DFT results

With LDA, we obtain for a two-dimensional structure of HfSe₂ (hafnium(IV) selenide) an ionization potential of 5.62 eV. Calculations on the (110) surface of AlSb (F-43m) (13.1 Å film) with r²SCAN yield an ionization potential of 5.07 eV. As measured, it has an ionisation energy of 5.22 eV ((110) face). With r2SCAN+rVV10, we obtain for the (100) surface of ordered Hf₀.₇₅Zr₀.₂₅N (No. 44) (slab thickness = 4.7 Å) a work function of 3.99 eV. Calculations on a two-dimensional structure of CdI2-type magnesium diiodide (1-layer) with r2SCAN+D3(BJ) yield an electron affinity of 2.44 eV. Calculations on the (001) surface of Ni₂Pd (No. 15) (slab thickness = 8.4 Å) with GGA-PBEsol yield a work function of 5.19 eV. Calculations on the (11-20) surface of Al2NP (P3m1) (3.5 Å film) with GGA-PBE yield a calculated band gap of 2.63 eV. With HSE06@PBE, we obtain for a neutral vacant O site (Va_O) (10-fold site) in ordered Hf₀.₇₅Zr₀.₂₅O₂ (No. 121) (24 atoms/cell) a calculated widest gap near the Fermi level of 3.526 eV and a calculated gap between filled and empty levels of 2.083 eV. Calculations on the (001) surface of ordered Hf₀.₅Ti₀.₅O₂ (No. 13) (slab thickness = 10.2 Å) with r²SCAN (remark: doubtful: it includes the strain energy of another functional's geometry) yield a surface energy of 1.33 J/m².